Calculated properties

With TASK, we obtain for Ti₄Co₃IrSb₄ (space group P4̄3m) an optical transition energy (median) of 3.415 eV. Calculations on KBrI6 (space group R-3m) with PBEsol (remark: without LO-TO splitting) yield a highest Γ-point phonon frequency of 191 cm^-1. Calculations on UGa3 (space group P4/mmm) with PBEsol (remark: not the ground state) yield a density of states N(E) averaged over approximately EF ± 0.4 eV of 1.616 states/eV per atom, a frequency of the highest optical mode at Γ in the computed cell of 190.6 cm^-1 and a maximum local spin moment of 1.508 Bohr magnetons. In the lab, UGa3 (Pm-3m) shows an ordered moment of 0.7 μB (for U). With PBEsol0, we obtain for Pb₄Al₆O₁₂Te (space group I4̄3m) a calculated band-gap energy of 3.77 eV. Calculations on L21 TiCo₂Al (+3% strain along [001], no Poisson relaxation) with LDA yield a calculated band-gap energy of 0.00 eV. With r2SCAN, we obtain for ordered Ba₀.₅Sr₁.₅CeO₃ (space group C2) a density of states N(E) averaged over approximately EF ± 0.4 eV of 0.405 states/eV per atom, a spin polarization near EF of 35.50 % and a maximum local spin moment of 0.966 Bohr magnetons. Calculations on TiNbMo₃Al₃ (space group Pmm2) with PET-OMat-S (machine-learned potential) yield a Voigt–Reuss–Hill shear modulus of 64.34 GPa, a Hill-averaged Young's modulus of 170.3 GPa, a Poisson's ratio νH in the Hill approximation of 0.324, a polycrystalline longitudinal sound velocity of 6.096 km/s, a S-wave velocity of the polycrystalline material of 3.114 km/s and an elastic Debye temperature θD of 412.7 K. With vdW-DF3-opt1, we obtain for VGe2 (space group I4/mmm) a mean atomic volume of 14.4 A^3/atom. With r2SCAN, we obtain for C15 HfNi₂ (space group Fd3̄m) an E_f of -0.47 eV per atom. Calculations on Ca₈BiAsTe₄Br₂ (space group C222) with r2SCAN yield a CBM effective mass of 0.38 m_e. Calculations on SiCl₃ (space group R3̄) (under an applied pressure of 1.5 GPa) with HSE06+D3 yield a strong optical absorption onset E_onset at 10 μm⁻¹ of 6.470 eV, a power reflection coefficient at 589 nm of 7.198 %, an optical constant n at 589 nm of 1.733, a 589 nm extinction coefficient of 0.000, an optical constant n at 193 nm of 2.329 and a 193 nm extinction coefficient of 0.081. With rev-vdW-DF2, we obtain for skutterudite LaRu₄Sb₁₂ an E_f of -0.23 eV per atom. Calculations on KScRu₂O₆ (space group P4/mmm) (under an applied pressure of 12 GPa) with r2SCAN yield a density of states N(E) averaged over approximately EF ± 0.2 eV of 0.498 states/eV per atom. Calculations on Nb8Co2PdSb4 (space group I-42m) with PBE yield a calculated band gap on the k-point mesh, which may exceed the true gap (0 if below 0.1 eV) of 0.00 eV. With EAM (force field), we obtain for ordered W₀.₅Mo₂.₅Al (space group P4̄m2) an elastic stiffness coefficient c44 of 89.08 GPa, a Poisson's ratio νH in the Hill approximation of 0.301, a polycrystalline longitudinal sound velocity of 6.374 km/s, a S-wave velocity of the polycrystalline material of 3.401 km/s and an elastic Debye temperature θD of 444.6 K. With HSE06+D3, we obtain for C₁₄H₄S₁₂ (space group P1̄) (under an applied pressure of 2 GPa) a calculated minimum vertical band gap of 1.814 eV.